Simulation summary

[r2SCAN] NbRuAs (F-43m, #216): calculated band gap Eg = 0.6 eV
[HSE06] KBaCl₃ (P3m1, #156): calculated band gap Eg = 6.5 eV
[HSE06] Mg2SiO4 (Cmc21): calculated band gap Eg = 6.8 eV [experiment: Mg2SiO4 (forsterite, Pnma): band gap 7.8 eV]
[r2SCAN] LiGe (P2/m, #10): calculated band gap Eg = 0.0 eV
[HSE06] rock salt SrS (Fm-3m, #225): calculated band gap Eg = 3.4 eV [experiment: band gap 4.32 eV (an indirect gap, at an unstated temperature)]
[r2SCAN] B2 CuBe: calculated band gap Eg = 0.0 eV
[r2SCAN] Cs₂Ni₃S₄ (Fmmm, #69): calculated band gap Eg = 1.1 eV
[HSE06] RbAg₃TeSe (C2/m, #12): calculated band gap Eg = 0.8 eV
[HSE06] SnF₃ (R-3, #148): calculated band gap Eg = 4.4 eV
[HSE06] Heusler Ru₂TiSn (Fm-3m, #225): calculated band gap Eg = 0.7 eV
[PBEsol] NaBiTi₂O₆ (Pm, #6): calculated band gap Eg = 2.4 eV [experiment: Bi0.5Na0.5TiO3 (rhombohedral perovskite, R3c): band gap 3.3 eV]
[HSE06] Tc₄O₁₁F₆ (P-1, #2): calculated band gap Eg = 2.3 eV